Computed values

- PtHfS2Se2, ultrathin sheet, isotropic in-plane strain of +0.8%: SCAN hole effective mass (harmonic mean over directions) 0.359 m_0, elastic strain energy 1.047 meV/atom, average in-plane stress (tensile positive) 0.703 N/m
- AlInGa2O6 (P-3m1): PBE calculated band gap Eg 2.02 eV
- B-Ta2O5 (C2/c): PBE0@PBE calculated band gap Eg 5.70 eV [expt.: Ta2O5 (phase not stated): band gap = 4.0 eV (approximate)]
- Al2Mn2Ti3B3 (R-3m, rhombohedral): PBE formation energy -0.31 eV atom⁻¹
- RuZrSr2O6 (P4/mmm, tetragonal): r2SCAN+rVV10 (remark: not the ground state; doubtful) DOS within ~0.2 eV of EF 0.184 states/eV per atom, largest on-site spin moment 1.483 Bohr magnetons
- Sn5Ge (Cm, monoclinic), under biaxial strain of +1.2% in the (010) plane: PBE DOS within ~0.4 eV of EF 0.131 states/eV per atom, elastic strain energy 1.984 meV/atom, direction-averaged in-plane stress σip (positive for tension) 0.729 GPa
- Mo3Ti2NbN6 (P3m1, trigonal): r2SCAN calculated band gap Eg 0.00 eV
- SnSi2C3 (Imm2, orthorhombic): PBEsol softest optical mode frequency at q = 0 (negative if unstable) 192.3 cm⁻¹
- Al3InN4 (Cm), -0.75% uniaxial strain along [010]: r2SCAN longest In bond length in the first coordination shell 2.120 Å, mean transverse strain ε_trans 0.187 %
- calomel (HgCl), under biaxial strain of -1% in the (100) plane: r2SCAN+D3(BJ) electron effective mass m* 0.54 m_0
- Ti2HfPb3O9 (P-3m1, trigonal): r2SCAN hole effective mass (harmonic mean over directions) 0.495 m_0
- NiCoSi (F-43m, cubic): PBE electronic DOS g(EF) 1.799 states/eV per atom, mean Fermi velocity ⟨vF⟩ 1.639 10⁵ m/s, electron spin polarization in an energy window around EF -68.99 %, largest on-site spin moment 1.246 Bohr magnetons
- ZnAu (Pm-3m, cubic), constrained to the CuZn lattice: PET-OMat-S (machine-learned potential) (remark: without LO-TO splitting) top zone-centre optical mode 232 cm⁻¹
- WC-type TaC (P-6m2, hexagonal): PW91 DOS within ~0.2 eV of EF 0.805 states/eV per atom, mean Fermi velocity ⟨vF⟩ 3.751 10⁵ m/s
- SnGaSbS4, ultrathin sheet: HSEsol calculated band gap Eg 0.85 eV
- Sn2Pb2RbCsO7 (P3, trigonal), ε_[1-100] = +3%, uniaxial: PET-MAD-S 1.6 (machine-learned potential) elastic strain energy 3.019 meV/atom, tension-positive uniaxial stress 1.676 GPa
- AuLaGe (P6_3mc, hexagonal): PBEsol (remark: doubtful) DOS within ~0.2 eV of EF 0.270 states/eV per atom
- Ga2AlP2Sb (P3m1): PBEsol formation energy -0.28 eV atom⁻¹
- GaSrGeH (P3m1, trigonal), under biaxial strain of +2% in the (10-10) plane: PBE softest optical mode frequency at q = 0 (negative if unstable) 100.1 cm⁻¹
- PbSiGe2 (P-4m2), on the lattice of SnSiGe2: r2SCAN mean nearest-neighbour distance 2.473 Å, average Pb-site bond length (4 nearest neighbors) 2.640 Å
- ordered Hf0.5Zr0.5O2 (I4_1/a, tetragonal), under biaxial strain of +4.5% in the (001) plane: PBEsol (remark: doubtful) calculated band gap Eg 3.34 eV
- B2 MnAu (Pm-3m): PBE cell volume per atom 16.4 Å^3/atom
- TiHfCaSrO6 (F-43m, cubic): PBEsol formation energy -3.32 eV atom⁻¹
- Cu3Rh (Cmmm, orthorhombic), under biaxial strain of -0.75% in the (001) plane: PBE cell volume per atom 12.5 Å^3/atom
- AlGa3In2N6 (Cm, monoclinic): PBEsol cell volume per atom 12.4 Å^3/atom
- NbScO4 (P-4m2, tetragonal), under 6 GPa pressure: SevenNet-l3i5 (machine-learned potential) cell volume per atom 10.5 Å^3/atom
- ZrSiO4 (P-4m2, tetragonal): r2SCAN cell volume per atom 10.3 Å^3/atom [expt.: ZrSiO4 (I41/amd): volume = 10.86 Å³/atom (diffraction)]
- In3B3N5As (P3m1, trigonal): PET-OMAD-S (machine-learned potential) cell volume per atom 12.0 Å^3/atom
- Ti2SrBaO6 (Pm, monoclinic), under biaxial strain of -1.6% in the (100) plane: rigid-ion Morse (force field) (remark: doubtful) cell volume per atom 12.3 Å^3/atom
- MoSiAs (P4/nmm, tetragonal): r2SCAN softest optical mode frequency at q = 0 (negative if unstable) 125.5 cm⁻¹
- AuRb2SbI6 (P4/mmm, tetragonal): WC formation energy -1.05 eV atom⁻¹
- HfTi2PbO6 (P4/mmm, tetragonal): r2SCAN formation energy -2.57 eV atom⁻¹